Mg$_2$Rh$_4$TlSn [I4$_1$/amd]; DFT-r2SCAN; E$_f$: -0.5 eV atom⁻¹
NaGeNbO$_5$ [Cc]; at 0 K, r2SCAN; largest component of the clamped Pockels tensor: 29.81 pm/V; clamped (n³r)_max: 244.6 pm/V; largest clamped electro-optic figure of merit n³r/ε with ε along the field: 10.57 pm/V
BaTl$_2$ [P6$_3$/mmc]; r2SCAN+rVV10; density: 9.01 g/cm3; E$_{hull}$ (compound itself excluded from the hull): -72 meV per atom; cohesive energy of the solid: 2.84 eV atom⁻¹; density of states at the Fermi level: 0.10 per eV per atom
ScGaC [Cmcm]; DFT-r2SCAN; average volume per atom: 14 Å³/atom
umangite (Cu$_3$Se$_2$); r2SCAN+rVV10; E$_f$: -0.2 eV atom⁻¹ [measured: formation enthalpy -96.8 kJ/mol, or -0.201 eV/atom (298.15 K, mean of direct synthesis calorimetry and electrochemical cell results)]
Cs$_2$Au$_2$Cl$_5$ [Cmmm]; rev-vdW-DF2; E$_f$: -1.2 eV atom⁻¹
TaNb$_2$GaB$_4$ [P$\bar{6}$m2]; DFT-PBEsol; average volume per atom: 11 Å³/atom
Ce2ThO6 [Immm]; DFT-HSE06; calculated smallest valence-to-conduction band separation at the same k-point: 3.55 eV
ScTeCl [Pmmn]; r2SCANh; magnetization M: 0.0 μB/atom
CaHgGeO$_4$ [Cmcm]; DFT-r2SCAN; E$_f$: -1.9 eV atom⁻¹
NaPF$_6$ [P6$_3$22]; DFT-PBEsol; magnetization M: 0.0 μB/atom
PdPtAl$_2$ [Fm$\bar{3}$m]; PBEsol with the coupling to phonons; Sommerfeld coefficient: 4.98 mJ/(mol K²)
CsInCl$_3$ [Fm$\bar{3}$m], gap: G0W0; the Bethe-Salpeter equation (on r2SCAN's bands, from G0W0's gap); calculated lowest dipole-allowed excitonic transition energy (using the G_0W_0 gap): 3.27 eV
Ga$_2$SnSiS$_6$ [P1]; r2SCAN+rVV10; E$_{hull}$ (compound itself excluded from the hull): 18 meV per atom
NaMoNF$_4$ [Cc]; DFT-r2SCAN; density: 3.23 g/cm3; cohesive energy of the solid: 4.50 eV atom⁻¹
Rb3Au7 [Cmmm], wavelength: 633, thickness: 10; DFT-PBEsol; ΔR between polarizations at 633 nm: 18 points
Rb$_2$GeBr$_4$ [I4/mmm]; r2SCAN+rVV10; magnetization M: 0.0 μB/atom
Ga2BO3(BO3) [P1]; DFT-r2SCAN; magnetization M: 0.0 μB/atom
Li2MgTiO4 [C2]; DFT-r2SCAN; magnetization M: 0.0 μB/atom
monoclinic NaSbS$_2$; G0W0 with spin-orbit coupling; calculated energy gap: 1.9 eV [measured: band gap 1.73 eV (monoclinic, powder, 300 K, UV-Vis diffuse reflectance)]
Ti$_2$O$_3$F [P4/mmm]; r2SCAN+rVV10; density: 4.33 g/cm3; E$_{hull}$ (compound itself excluded from the hull): 69 meV per atom; cohesive energy of the solid: 6.57 eV atom⁻¹; density of states at the Fermi level: 0.22 per eV per atom [measured: Ti2O3F (rutile, P42/mnm): density 4.26 g/cm³ (X-ray density, X-ray cell)]
CuTh$_2$Te$_6$ [Pm]; DFT (LDA); E$_f$: -0.8 eV atom⁻¹
LiPdCu4 [Cmmm]; DFT-r2SCAN; magnetization M: 0.0 μB/atom
LiSeH [P41]; r2SCAN+rVV10; density: 2.70 g/cm3; E$_{hull}$ (compound itself excluded from the hull): -14 meV per atom; cohesive energy of the solid: 2.95 eV atom⁻¹
Rb6Cd8O11 [P21/c], temperature: 300; Boltzmann equation in r2SCAN; r2SCAN average phonon linewidth-to-frequency ratio at 300 K: 5.6 %; r2SCAN coherence fraction κ$_C$/(κ$_P$ + κ$_C$) at 300 K: 46 %
ScCoB2 [Pnma]; DFT-r2SCAN; average volume per atom: 10 Å³/atom
svyatoslavite (CaAl$_2$Si$_2$O$_8$); DFT-HSE06; calculated smallest valence-to-conduction band separation at the same k-point: 6.63 eV
RbSnBr$_3$ [R$\bar{3}$]; r2SCAN+rVV10; calculated energy gap: 3.3 eV
Na3Tb(BO3)2 [P212121]; DFT-r2SCAN (remark: 4f moments left out); magnetization M: 0.0 μB/atom
Ba$_3$AsN [Pnma]; DFT-r2SCAN; density: 5.29 g/cm3; E$_{hull}$ (compound itself excluded from the hull): 17 meV per atom; cohesive energy of the solid: 3.75 eV atom⁻¹
Bi4GeTe6S [P-3m1]; HSE06 with spin-orbit coupling; ΔE$_{valley}$ (VBM, HSE06): 0.000 meV
PtGeSe [R3]; r2SCAN+rVV10; E$_f$: -0.6 eV atom⁻¹